MoHfN<sub>2</sub>(11-20) (No. 187), 7.4 Å film / PET-OMat-S (machine-learned potential) / E<sub>surf</sub> 1.06 J m⁻²
Zn<sub>3</sub>Mg<sub>2</sub>Te<sub>5</sub> (No. 8), point defect Ag<sub>Zn</sub> (site 3 of 3), 1 in 9 / PBEsol (remark: doubtful) / cell spin magnetic moment 0.293 Bohr magnetons / largest local magnetic moment (spin contribution) 0.026 Bohr magnetons
GeSi<sub>2</sub>N<sub>4</sub> (No. 6), point defect S<sub>N</sub> (site 2 of 8), 1 in 16 / revPBE / computed width of the largest electronic gap close to E<sub>F</sub> 2.152 eV / computed gap between the highest occupied and lowest unoccupied levels 0.000 eV
HfSi<sub>2</sub>N<sub>4</sub> (No. 9), point defect C<sub>N</sub> (site 1 of 4), 1 in 16 / LDA / largest local magnetic moment (spin contribution) 0.518 Bohr magnetons
AgK<sub>2</sub>As (No. 63), point defect Cs<sub>K</sub>, 1 in 16 / optB88-vdW / computed width of the largest electronic gap close to E<sub>F</sub> 1.021 eV / computed gap between the highest occupied and lowest unoccupied levels 1.021 eV
NbTaLi<sub>2</sub>O<sub>6</sub> (No. 146), point defect Ti<sub>Ta</sub>, 1 in 4 / PBE / ΔE<sub>sub</sub> 2.38 eV
SnSiC<sub>2</sub>(11-20) (No. 160), 5.0 Å film / LDA (remark: doubtful: it includes the strain energy of another functional's geometry) / E<sub>surf</sub> 2.03 J m⁻²
SnInCuO<sub>4</sub> (No. 74), neutral point defect V<sub>In</sub>, 28-atom cell / PBEsol / average DOS within approximately ±0.4 eV of the Fermi level 0.306 states/eV per atom / spin polarisation in the vicinity of the Fermi level -58.75 % / cell spin magnetic moment 3.072 Bohr magnetons / largest local magnetic moment (spin contribution) 0.500 Bohr magnetons
Sn<sub>2</sub>S<sub>2</sub>SeTe (No. 156), point defect Br<sub>Te</sub>, under -2% of biaxial strain in the (0001) plane (on the ordered crystal's own axes), 1 in 4 / PET-OMat-S (machine-learned potential) (remark: doubtful: it includes the strain energy of another functional's geometry) / ΔE<sub>sub</sub> -1.16 eV
AuLi<sub>3</sub>(110) (No. 225), 6.6 Å film / PBE / average DOS within approximately ±0.2 eV of the Fermi level 0.377 states/eV per atom
ZrCu<sub>2</sub>P<sub>2</sub>(0001) (No. 164), 18.2 Å film / RPBE / work function Φ 4.38 eV
Bi<sub>2</sub>O<sub>2</sub>Se (bismuth oxyselenide) (No. 139), point defect Ti<sub>Bi</sub>, 1 in 10 / PBE / lattice constant a 3.905 Å / lattice constant c 12.32 Å / ⟨d⟩ from the doped site to its 4 NNs 1.976 Å / volume change per atom -1.798 %
Mg<sub>4</sub>SeTe<sub>3</sub>(010) (No. 8), 11.3 Å film / HSEsol / electron affinity (EA) 3.27 eV
Ge<sub>3</sub>C (No. 156), neutral point defect V<sub>Ge</sub> (next to 3 C), 36-atom cell / PBE / average DOS within approximately ±0.4 eV of the Fermi level 0.199 states/eV per atom
Ge<sub>3</sub>Si<sub>3</sub>N<sub>8</sub> (No. 5), neutral point defect V<sub>N</sub> (site 3 of 4), 28-atom cell, from the pure elements / TPSS (remark: doubtful: it includes the strain energy of another functional's geometry) / E<sub>f</sub> 4.15 eV
MgZn2O3 (Immm), (001) surface, 13.5 Å film / PBE / E<sub>surf</sub> 1.81 J m⁻²
Nb<sub>2</sub>Ta (No. 69) / PBEsol (remark: doubtful: it includes the strain energy of another functional's geometry) / formation energy 0.01 eV per atom
WMoV<sub>2</sub>Li<sub>4</sub>O<sub>8</sub> (No. 2) / TPSS (remark: doubtful: it includes the strain energy of another functional's geometry) / energy of mixing ΔE<sub>mix</sub> (reference states: Li<sub>2</sub>VMoO<sub>4</sub> and Li<sub>2</sub>VWO<sub>4</sub>, both in space group C2/m) -1.882 meV atom⁻¹
α-sodium aluminum dioxide (No. 166), neutral point defect Na<sub>Al</sub>, under +1.2% of biaxial strain in the (0001) plane (on the ordered crystal's own axes), 28-atom cell / RPBE / cell spin magnetic moment 2.001 Bohr magnetons / largest local magnetic moment (spin contribution) 0.199 Bohr magnetons
tetragonal ferrous telluride / PBE+D3(BJ) / average DOS within approximately ±0.2 eV of the Fermi level 0.627 states/eV per atom / Fermi velocity averaged over the Fermi surface 3.303 10⁵ m/s / spin polarisation in the vicinity of the Fermi level 21.05 % / largest local magnetic moment (spin contribution) 2.001 Bohr magnetons [experiment: ordered moment 2 μB (for Fe)]
Al<sub>2</sub>Ti(001) (No. 63), 9.4 Å film / LDA / work function Φ 4.37 eV
CrTe (Fm-3m) / vdW-DF-C09 / average DOS within approximately ±0.4 eV of the Fermi level 0.445 states/eV per atom / spin polarisation in the vicinity of the Fermi level 93.68 % / largest local magnetic moment (spin contribution) 4.073 Bohr magnetons [experiment: CrTe (NiAs type, P63/mmc): ordered moment 2.45 μB (for Cr)]
B1 silver monochloride(001), 5.4 Å film / r2SCAN / ionisation energy 5.89 eV [experiment: AgCl (Fm-3m): ionisation energy 6 eV (photoemission threshold)]
NbTa<sub>5</sub> (No. 10) / PET-OMat-S (machine-learned potential) / formation energy 0.00 eV per atom
CoAgLaGe<sub>2</sub>(100) (No. 119), 6.3 Å film / PBEsol / mean NN distance 2.536 Å / distance between the top and bottom atomic planes of the slab 4.761 Å / minimum atomic pair distance r<sub>min</sub> 2.333 Å
CoSO (No. 156) / PBE+D3(BJ) / volume 11.8 Å³/atom
Li4Zn4AsP3 (P-43m) / PBE / volume 16.3 Å³/atom
InSc<sub>5</sub>N<sub>6</sub> (No. 12) / PBEsol / effective mass of electrons 0.31 m_0
Nb<sub>4</sub>As<sub>3</sub>P(010) (No. 8), 3.4 Å film / r2SCAN / ionisation energy 4.89 eV
NiSb<sub>2</sub> (nickel diantimonide) (No. 58), (010)-oriented surface, 12.5 Å film / r2SCAN+rVV10 / work function Φ 4.71 eV
NbHfCN (No. 187) / PBE / average DOS within approximately ±0.4 eV of the Fermi level 0.173 states/eV per atom
Cd<sub>2</sub>BaP<sub>2</sub> (No. 164) / r2SCAN / lattice constant a 4.426 Å / lattice constant c 7.600 Å / crystal density 5.462 g/cm3 / mean NN distance 2.789 Å / minimum atomic pair distance r<sub>min</sub> 2.671 Å [experiment: a = 4.402 Å (powder, Guinier X-ray diffraction)]